When TaW3Si8 (space group I4/mmm) is calculated with DFT (PBE) (remark: without LO-TO splitting), the maximum zone-center phonon frequency (no LO-TO splitting) is 421 1/cm.

We ran PBE+D3(BJ) on ordered Al0.5Ga0.5N (space group P4/mmm, no. 123) (+1% uniaxial strain parallel to [110]) (remark: without LO-TO splitting) and found that its maximum zone-center phonon frequency (no LO-TO splitting) is 653 1/cm.

We ran PET-OMat-S+D3(BJ) (machine-learned potential) on InS (space group R3m) (on the lattice of InSe) (remark: without LO-TO splitting) and found that its maximum zone-center phonon frequency (no LO-TO splitting) is 259 1/cm. In the lab, unstrained InS (Pnnm) shows a highest zone-centre phonon of 317.6 cm⁻¹ (single crystal, 300 K, Raman scattering).

When vacancy-ordered double perovskite Cs2TeCl6 (space group Fm-3m) (-1.5% uniaxial strain along [110], other dimensions held) is calculated with DFT (PBEsol) (remark: without LO-TO splitting), the maximum zone-center phonon frequency (no LO-TO splitting) is 279 1/cm. Experimentally, unstrained Cs2TeCl6 (Fm-3m) has a highest zone-centre phonon of 289 cm⁻¹ (single crystal, Raman).